HSE run on orthorhombic Rh2BaGe4S6 (Pbca, orthorhombic) finished: calculated energy band gap = 2.06 eV
HSE run on ε-vanadium oxyphosphate (Cc, monoclinic) finished: calculated minimum direct band gap = 3.34 eV
r2SCAN+rVV10 run on rhombohedral sodium metathioborate (R-3c, rhombohedral) finished: crystal density = 2.04 g/cm³, energy above the lowest-energy combination of other phases = 5 meV/atom, cohesive energy = 4.30 eV/atom
r²SCAN run on orthorhombic Pd6Sc5Ca (Cmmm, orthorhombic), (132) slab finished: work function Φ = 3.44 eV
r²SCAN run on Mg2AlO2(BO3) (Pbam), (111) surface finished: surface energy γ = 1.21 J/m²
HSE run on monoclinic ordered Zr0.5Ti0.5O2 (P2/c, monoclinic) finished: calculated energy band gap = 4.80 eV; vs lab value: Zr0.5Ti0.5O2 (alloy, Pbcn): band gap = 3.65 eV (diffuse reflectance at room temperature)
r²SCAN run on 2H-silver indium oxide finished: rigidity modulus = 32 GPa, E-modulus = 88 GPa
r²SCAN run on trigonal Hf3Sc2N4 (P-3m1, trigonal), Cu at infinite dilution finished: ΔH_sol(Cu) = 2.65 eV, dissolution energy of copper at saturation = 3.18 eV, volume change per Cu solute atom = 11.0 Å3, heat of solution at saturation minus that from the element = 0.54 eV
GW (G0W0 from r2SCAN) run on SrCa(O2)2 (C2), start: r²SCAN finished: calculated energy band gap = 6.29 eV
r2SCAN+rVV10 run on hexagonal Sc3RbSe4 (P6_3/mmc, hexagonal) finished: bulk modulus = 62 GPa
r2SCAN+rVV10 run on NaCa2IO6 (P21/c) finished: net magnetization = 0.00 μB/atom
HSE run on monoclinic K3HoP2O8 (P2_1/m, monoclinic) (remark: 4f levels left out) finished: calculated minimum direct band gap = 7.11 eV
r²SCAN run on cubic Co10FeB3 (Fm-3m, cubic) finished: largest atomic magnetic moment = 3.12 Bohr magnetons, magnetization = 1.47 T, absolute DOS spin polarization at E_F = 68 %, energy gain of the FM state over the most stable alternative spin configuration = 96 meV per magnetic atom
r²SCAN run on cubic IrFeMn2 (F-43m, cubic) finished: ΔH_f = -0.21 eV/atom
r2SCAN+rVV10 run on BaIn (R-3m) finished: largest atomic magnetic moment = 0.07 Bohr magnetons, magnetization = 0.00 T, absolute DOS spin polarization at E_F = 0.00 %, energy gain of the FM state over the most stable alternative spin configuration = -12 meV per magnetic atom
r²SCAN run on CrMnB3 (Cmcm), no spin finished: crystal density = 6.12 g/cm³, cohesive energy = 5.32 eV/atom, electronic density of states at the Fermi level N(E_F) = 0.599 per eV per atom
HSE run on 14H-carborundum finished: n-type Fermi surface complexity factor N_v*K* from HSE06 = 3.5, HSE06 conduction-band effective mass in the light-mass direction = 0.33 m₀, smallest HSE06-calculated vertical energy difference between the electron band and the next band near the CB edge = 0.10 eV, assured electron complexity factor (HSE06) = 3.5, assured electron density-of-states effective mass (HSE06) = 1.15 m₀, min[E_CB2(k) − E_CB1(k)] for k near the CBM (HSE06, up to 5 eV) = 0.10 eV
r2SCAN+rVV10 run on orthorhombic ordered Sc0.5Al0.5N (Pna2_1, orthorhombic) finished: bulk modulus = 165 GPa
GGA-PBEsol run on hexagonal BiIn2 (P6_3/mmc, hexagonal) finished: V/N = 27.8 A^3/atom
r2SCAN+U run on tetragonal MnBa2O4 (I4/mmm, tetragonal) finished: bulk modulus = 109 GPa
r²SCAN run on CsNdO2 (P63/mmc) finished: depth of the in-gap state of the self-trapped hole = 1.28 eV, E_ST(h⁺) = 0.457 eV
GGA-PBEsol run on trigonal Ni2MgYGe2 (P-3m1, trigonal) finished: V/N = 16.0 A^3/atom
r2SCAN, against HSE06's band edges run on triclinic tungstic oxide (P-1, triclinic), interstitial F atom (F_i) finished: donor ionisation energy (E_C − E_D) = 1.68 eV, acceptor level above the VBM = 1.30 eV, depth of the deepest CTL from the closest band edge = 1.30 eV
r²SCAN run on monoclinic Ni8Tl7Na8GeF48 (C2, monoclinic), (001) slab (remark: may be polar) finished: surface energy γ = 0.29 J/m²
r²SCAN run on orthorhombic AuLa3O (Pnma, orthorhombic), (201) slab finished: surface energy γ = 0.90 J/m²
r²SCAN run on tetragonal SnHg2Gd (P4/mmm, tetragonal) finished: rigidity modulus = 29 GPa, E-modulus = 75 GPa
r²SCAN run on orthorhombic Ga2Mg3Ge3 (Pnma, orthorhombic), (101) slab finished: surface energy γ = 0.70 J/m²
HSEsol run on Ca7Ag16CuSe16 (Cm) finished: crystal density = 6.20 g/cm³, energy above the lowest-energy combination of other phases = 28 meV/atom
r²SCAN run on TbAg8Al4 (I4/mmm), (112) surface finished: surface energy γ = 0.91 J/m²
RPA, on RPBE's structures run on BaPd2Ge (Pmmn), (001) surface finished: E_ads(H) from the RPA = -0.15 eV
r²SCAN run on rhombohedral IrBa4O6 (R-3c, rhombohedral) finished: rigidity modulus = 38 GPa, E-modulus = 99 GPa
r2SCAN+U run on rhombohedral Ti2MnZnO6 (R3, rhombohedral), (10-14) slab finished: surface energy γ = 0.97 J/m²